First-principles data

SrBi2O6 (P-31m), uniaxial strain ∥ [0001]: +3%, transverse dimensions constant by PBEsol → nearest-neighbor distance averaged over all atoms 2.180 Å, d_min(O–first shell) 2.128 Å, maximum first-shell bond length around oxygen 2.128 Å
WTaSi4 (Pmma) by LDA → E_f -0.20 eV/atom
Ge5SiN8 (I-4) by r²SCAN → volume per atom 11.0 Å3/atom
CoNiSi4 (P4/mmm), -0.75% uniaxial strain along [100] by PBE → DOS within ~0.2 eV of EF 0.199 states/eV per atom, ΔE vs. the undeformed cell 0.506 meV per atom, uniaxial stress (tension positive) -1.456 GPa
wurtzite magnesia, -1.6% uniaxial deformation along [1-100] by rigid-ion Morse (force field) → softest optical mode frequency at q = 0 (negative if unstable) 150.7 cm^-1
Ru2CoNiSi8 (P2/m) by PET-OMat-S (machine-learned potential) → Voigt–Reuss–Hill shear modulus 34.02 GPa, Hill-averaged Young's modulus 95.16 GPa, Poisson's ratio from the Hill-averaged bulk and shear moduli 0.399, polycrystalline P-wave velocity 6.169 km/s, aggregate shear-wave velocity VS 2.531 km/s, Debye temperature from elastic constants 352.3 K
TiMo2SnS8 (C2/m), +1.6% (001) biaxial strain by BLYP → DOS within ~0.4 eV of EF 0.529 states/eV per atom
TiMoCN (P3m1) by LDA → DOS within ~0.2 eV of EF 0.491 states/eV per atom, average band velocity magnitude at EF 3.160 10⁵ m/s
fluorite-type SnO2 (Fm-3m) by PBEsol → nearest-neighbor distance averaged over all atoms 2.204 Å, unit-cell parameter a 5.090 Å, mean Sn-site bond distance (CN = 8) 2.204 Å
CuAuO2 (P-3m1) by r²SCAN → calculated energy band gap 0.00 eV
ScTaV2Re2 (Imm2) by PBEsol → maximum first-shell bond length around scandium 3.153 Å
LuVGe4 (F222), in the unit cell of ScVGe4 by WC → DOS within ~0.2 eV of EF 0.411 states/eV per atom
PbSiC2 (P3m1), P3m1 ordering, 12% unlike pairs by PET-OMat-S (machine-learned potential) → E_f 0.87 eV/atom
4H-zinc(II) sulfide by PBE (remark: doubtful: it includes the strain energy of another functional's geometry) → ΔE relative to P3m1 -0.37 meV per atom
Ir2Au2Ga3Al3 (Pm) by PBE (remark: doubtful: it includes the strain energy of another functional's geometry) → E_f -0.45 eV/atom
GeSb2SeTe3 (Imm2) by PET-OMAD-S (machine-learned potential) → volume per atom 30.0 Å3/atom
ZnVO2S (P4/mmm) by PBE → volume per atom 13.7 Å3/atom
TiV3O8 (P2/m) by LDA → DOS within ~0.4 eV of EF 0.495 states/eV per atom, spin polarisation in the vicinity of the Fermi level 77.51 %, largest on-site spin moment 1.305 μB
BiAsSeTe2 (R3m) by GW (G0W0 from PBE) (remark: doubtful: the gap is so narrow that the bands may be crossed or inverted) → calculated energy band gap 0.06 eV
indium(II) telluride (InTe) (P63/mmc) by MACE-MPA-0+D3(BJ) (machine-learned potential) → Voigt–Reuss–Hill shear modulus 11.87 GPa, Hill-averaged Young's modulus 30.35 GPa, elastic constant C11 49.74 GPa, elastic constant C12 20.17 GPa, elastic constant C13 10.63 GPa, elastic constant C33 31.65 GPa
SnSiO4 (Cmmm) by PBE → direction-averaged hole mass mh (harmonic mean) 1.469 m_0
K2BaGeO4 (I-4), under 3 GPa by PBEsol → volume change -10.74 %
NbWS2Te2 (P3m1) by PBE+D3(BJ) → elastic constant C33 67.18 GPa, elastic constant C44 3.16 GPa
strontium titanium oxide (SrTiO3) (P4mm) by PBEsol → relative permittivity εr (electronic contribution, averaged over directions) 6.263, long-wavelength index of refraction (isotropic average) 2.502, optical anisotropy Δn (ne − no) -0.030, softest optical mode frequency at q = 0 (negative if unstable) -37.16 cm^-1; vs experimental value: SrTiO3 (Pm-3m): electronic permittivity = 5.8 (powder, infrared reflectivity fit), refractive index = 2.41 (visible light); SrTiO3 (phase not stated): size of the birefringence = 0.0024 (single crystal, fully 18O-substituted, approximate low-temperature maximum, under 1.40 kV/cm along [110], rotating analyzer)
WCo2Al (Fm-3m), ferromagnetically ordered by PBE (remark: doubtful) → DOS within ~0.4 eV of EF 0.879 states/eV per atom, spin polarisation in the vicinity of the Fermi level -20.68 %
K4NaCl5 (I4/m), under 2 GPa by PBE (remark: without LO-TO splitting) → top zone-centre optical mode 190 cm^-1
InLiO (P4/mmm), (001) biaxial strain, ε∥ = +1.5%, ε⊥ = 0 by r²SCAN → DOS within ~0.2 eV of EF 0.133 states/eV per atom, ΔE vs. the undeformed cell 3.056 meV per atom, average in-plane normal stress (+ tensile, − compressive) 2.327 GPa
NbWS4, 2D sheet by LDA → DOS within ~0.2 eV of EF 0.459 states/eV per atom
SrGeTeSe6 (P312) by SevenNet-0 (machine-learned potential) → E_f -0.40 eV/atom
Cs2Pb2Cl3Br3 (P-4m2) by PBE → electron effective mass m* 0.26 m_0
Ge3Si (P63mc), +3% shear strain between [0001] and [1-100] by GW (G0W0 from PBE) (remark: doubtful: the step to a band edge, which was taken from another method's bands, may not hold here) → calculated energy band gap 0.45 eV
TiNb3O8 (P2/m), in the unit cell of TiV3O8 by PBEsol → nearest-neighbor distance averaged over all atoms 1.914 Å, mean Nb-site bond distance (CN = 6) 1.977 Å